When Ba4PbO5 [I4, #79] (+3% (001) biaxial strain) is calculated with HISS+SOC, the calculated band gap is 3.93 eV.

We ran sX-LDA on hafnium germanate [I41/amd, #141] and found that its calculated band gap is 6.04 eV.

Measurements on unstrained Ba2ScTaO6 (Fm-3m) find a band gap of 4.66 eV (powder, diffuse reflectance). We ran r2SCAN on Ba2ScTaO6 [I4/m] (on the lattice of Sr2ScTaO6) and found that its calculated band gap is 3.73 eV.

We ran HSE06 on Rh3PtAl4 [Pmmm, #47] (at 3 GPa) and found that its calculated band gap is 0.00 eV.

We ran HSE06 on Pt2Si2S5O [Cm] and found that its calculated band gap is 2.49 eV.

We ran HSE06 on ordered Sn0.25Si0.75 [Cm, #8] ((001) in-plane biaxial strain of +3%, no out-of-plane cell relaxation) and found that its calculated band gap is 0.89 eV.

When ZrPtGeSi [Pmn21] is calculated with AM05, the calculated band gap is 0.00 eV.

We ran r²SCANh on KCdAs [P4/nmm, #129] and found that its calculated band gap is 1.08 eV.

Experiment gives Si3N4 (P31c) an optical gap of 5.6 eV (powder, diffuse reflectance edge). When alpha-silicon nitride is calculated with HSEsol, the calculated band gap is 6.03 eV.

We ran M11-L on Zr2PtPdSi2 [Pmn21] and found that its calculated band gap is 0.00 eV.

When ordered YTa0.5Nb0.5Se4 [C2, #5] is calculated with HSE06, the calculated band gap is 0.42 eV.

We ran GW (G0W0@HSE06) on BaAu2SiTe3Se [P1, #1] (uniaxially strained by -0.8% along [100]) and found that its calculated band gap is 1.60 eV.

When ordered TiTa0.5Nb0.5Cu4 [C2/m, #12] (-2% (010) biaxial strain) is calculated with HSE06, the calculated band gap is 0.00 eV.

We ran HSE12s+SOC on CaAuPtGe2 [I-4m2, #119] and found that its calculated band gap is 0.00 eV.

When Cs2CaH2F2 [I4/mmm] is calculated with HSE06, the calculated band gap is 4.55 eV.

We ran optB86b-vdW on MgZn2In2Se6 [P1] (+2% biaxial strain in the (100) plane) and found that its calculated band gap is 0.93 eV.

We ran ωB97X on YZrTaO6 [P42nm, #102] (using the ScZrTaO6 cell parameters) and found that its calculated band gap is 10.53 eV.

When Sr2Bi2O7 [Imma, #74] (+1% (010) biaxial strain) is calculated with HSE06, the calculated band gap is 1.78 eV.

As measured, unstrained ZnGeN2 (Pna21) has a band gap of 3.2 eV (powder, diffuse reflectance at room temperature). When orthorhombic zinc germanium nitride [Pna21, #33] (uniaxially strained by -1% along [100]) is calculated with GLLB-SC, the calculated band gap is 3.07 eV.

We ran HSE06 on ordered SrMg0.5Zn0.5 [P4mm, #99] and found that its calculated band gap is 0.00 eV.

We ran LAK on ordered ZrSe0.5S0.5 [Imma, #74] and found that its calculated band gap is 0.00 eV.

Measurements on unstrained MoTe2 (2H, P63/mmc) find a band gap of 1.0 eV (indirect, bulk). We ran RS-DDH on molybdenum ditelluride [P-6m2, #187] (+1% (0001) biaxial strain) and found that its calculated band gap is 1.31 eV.

We ran PBEsol on LaSeO3H [P21/m, #11] and found that its calculated band gap is 2.53 eV.

In the lab, unstrained MgSiN2 (Pna21) shows a band gap of 5.6 eV (X-ray emission and absorption). We ran r²SCAN+D3(BJ) on orthorhombic magnesium silicon nitride [Pna21, #33] (uniaxially strained by +1.2% along [100]) and found that its calculated band gap is 4.69 eV.

When TiV3Ru4 [P4/mmm, #123] is calculated with OFR2, the calculated band gap is 0.00 eV.

When unstrained ScVO4 (I41/amd) is measured, the optical gap is 3.49 eV (77 K, lowest band of the luminescence excitation spectrum). We ran r²SCAN+D3(BJ)-ATM on scheelite-type scandium vanadate [I41/a, #88] (+2% (110) biaxial strain) and found that its calculated band gap is 2.62 eV.

We ran DD-RSH-CAM on NaCaLaF6 [P3, #143] ((0001) in-plane biaxial strain of -3%, no out-of-plane cell relaxation) and found that its calculated band gap is 13.79 eV.

We ran HSEsol+SOC on BaPtZnAl2 [I4mm, #107] and found that its calculated band gap is 0.00 eV.

Measurements on GeS2 (amorphous) at ambient pressure find an optical gap of 3.15 eV. When germanium disulfide [I-42d, #122] (at 4 GPa) is calculated with GW (G0W0@PBE), the calculated band gap is 3.29 eV.

We ran mBJ on ordered Cd0.6Hg0.4Se [I-4m2, #119] and found that its calculated band gap is 0.99 eV.

Measurements on BAs (F-43m) find a band gap of 1.82 eV (zincblende). We ran HISS on cubic boron arsenide [F-43m, #216] and found that its calculated band gap is 2.15 eV.

We ran OFR2 on ordered Zn0.5Cd0.5At2 [P2221, #17] (shear strain of +1.8% between the [010] and [001] directions) and found that its calculated band gap is 1.98 eV.